DFT results

compound & symmetry & case & method & remark & result & measured \\
\hline
BaGa2GeS6 & P1 & - & r2SCAN+rVV10 & - & calculated least direct gap 3.16 eV & BaGa2GeS6 (trigonal, R3): band gap 3.26 eV \\
cubic ZrNi$_{4}$Pt intermetallic & F$\bar{4}$3m, no. 216 & - & DFT-r2SCAN & - & shear modulus 104 GPa; Young's modulus 268 GPa & - \\
BaMg2Sb2 & P-3m1 & - & G0W0 with the Wannier-Mott model (from r2SCAN) & - & energy of the lowest direct exciton by G0W0 and the Bethe-Salpeter equation 2.38 eV & - \\
ThCr2Si2C & P4/mmm & - & DFT-r2SCAN & - & volume 14.5 Å³/atom & - \\
monoclinic Sr$_{4}$Cu$_{2}$O$_{7}$ (strontium copper oxide) & P2$_{1}$/c, no. 14 & - & r2SCAN+U & - & shear modulus 59 GPa; Young's modulus 150 GPa & - \\
rhombohedral Cs$_{8}$NaAu$_{6}$ intermetallic & R$\bar{3}$, no. 148 & (3$\bar{1}$$\bar{2}$1) facet & DFT-PBEsol & perhaps lowered by a distortion & surface energy 0.14 J/m2 & - \\
trigonal HgMgSeS & P3m1, no. 156 & - & r2SCAN+rVV10 & - & density 5.41 g/cm³; energy above competing phases 133 meV/atom; cohesive energy 2.93 eV/atom & - \\
orthorhombic Sn$_{2}$Zn$_{2}$SbP$_{3}$ & P222$_{1}$, no. 17 & - & DFT-r2SCAN & - & density 4.91 g/cm³; energy above competing phases 50 meV/atom; cohesive energy 2.95 eV/atom & - \\
Zr5Si3 & I4/mcm & - & DFT-r2SCAN & - & density 5.91 g/cm³; energy above competing phases 68 meV/atom; cohesive energy 6.13 eV/atom; states at Fermi level 0.49 per eV per atom & Zr5Si3 (P63/mcm): density 5.99 g/cm³ \\
monoclinic Hg$_{2}$Cd$_{2}$ZnTe$_{5}$ (mercury cadmium zinc telluride) & C2, no. 5 & - & r2SCAN+rVV10 & - & density 6.65 g/cm³; energy above competing phases 5 meV/atom; cohesive energy 2.21 eV/atom & - \\
tetragonal ZnAg$_{2}$SiTe$_{4}$ & I$\bar{4}$, no. 82 & temperature: 300 & DFT-HSE06 & - & lattice thermal conductivity in its best direction at 300 K by the Boltzmann equation in HSE06 1.41 W/(m K); mean lattice thermal conductivity with one isotope of each element at 300 K by the Boltzmann equation in HSE06 1.42 W/(m K); share of the heat-carrying phonons' scattering that is by four-phonon collisions at 300 K by the Boltzmann equation in HSE06 21.3 %; free path beyond which half of the heat is carried at 300 K by the Boltzmann equation in HSE06 74.2 nm; lattice thermal conductivity along a at 300 K by the Boltzmann equation in HSE06 1.41 W/(m K); lattice thermal conductivity along b at 300 K by the Boltzmann equation in HSE06 1.41 W/(m K) & - \\
trigonal CaCd$_{2}$Sb$_{2}$ (calcium cadmium antimonide) & P$\bar{3}$m1, no. 164 & temperature: 300 & DFT-r2SCAN & - & lattice thermal conductivity along c at 300 K by the Boltzmann equation in r2SCAN 1.55 W/(m K) & thermal conductivity 1.06 W/(m K) (295 K, less the electrons' part, measured total less a negligible Wiedemann-Franz part) \\
orthorhombic Ca$_{5}$Cd$_{2}$ intermetallic & Ibam, no. 72 & - & DFT-r2SCAN & - & mean ε2 of the transitions between bands from 800 to 2500 nm 32.6; mean absorption of a small sphere in water from 700 to 1350 nm 5.7 μm² per μm³; mean absorption of a small sphere in water from 400 to 700 nm 52.7 μm² per μm³ & - \\
orthorhombic SrCuAsO$_{4}$F & P2$_{1}$2$_{1}$2$_{1}$, no. 19 & - & r2SCAN+U & - & density 4.99 g/cm³; energy above competing phases 25 meV/atom & - \\
MgPt2Sn2 & P-3m1 & - & r2SCAN+rVV10, calibrated & - & isomer shift of ¹¹⁹Sn 1.66 mm/s & - \\
rhombohedral Sn$_{4}$As$_{3}$ (tin arsenide) & R$\bar{3}$m, no. 166 & - & DFT-r2SCAN & - & phonon-limited resistivity at 300 K 23.1 μΩ cm & resistivity 34 μΩ cm (single crystal, in the basal plane, 300 K, four-probe) \\